First-principles data

FeSbZr (P6₃mc) by SevenNet-0 (machine-learned potential) -> bulk modulus 121 GPa
Mn4Fe2GaGe (Pmmm) by PET-OMat-S (machine-learned potential) (remark: doubtful: it relaxed to a cell whose proportions differ from the given one's by over 8%) -> volume 12.1 Å³ per atom
B₂S₄Sr (Cccm) by r2SCAN -> transverse speed of sound in a polycrystal 3.163 km/s, elastic Debye temperature 387.8 K
AlB₄NP₄ (R3m), at 5 GPa by PBEsol -> density of states within about 0.2 eV of the Fermi level 0.208 states/eV per atom
Cu9In2Ge (P4/mmm), +2% biaxial strain in the (110) plane by r2SCAN+SOC -> density of states within about 0.4 eV of the Fermi level 0.298 states/eV per atom, energy relative to the unstrained cell 7.312 meV/atom, mean in-plane stress, positive in tension 4.170 GPa
cyclodecasulfur (S) by HSE06+D3(BJ) -> calculated band gap 2.92 eV [measured: S (Fddd): band gap = 2.65 eV (direct)]
Al₂Cu₃Ta (P6₃/mmc) by r2SCAN -> density of states within about 0.4 eV of the Fermi level 0.328 states/eV per atom
AlBaGe (P-6m2) by PBEsol -> lattice constant a 4.333 Å, lattice constant c 5.071 Å, density 4.772 g/cm³, mean distance to the nearest neighbour 2.855 Å [measured: a = 4.351, c = 5.14 Å (experimental lattice constant quoted from Evans et al.)]
Hg5Se4Te (R3m) by r2SCAN -> volume 30.8 Å³ per atom
Ag₆AsAu₂ (Immm) by r2SCAN -> volume 17.5 Å³ per atom
TlYbS2 (P63/mmc) by DD-PBE0 (remark: 4f levels left out) -> calculated smallest direct gap 3.072 eV
hexaiodobenzene (C₆I₆), (001)-plane biaxial strain: -2.25% by LDA -> hole mass (harmonic mean over directions) 1.465 m_e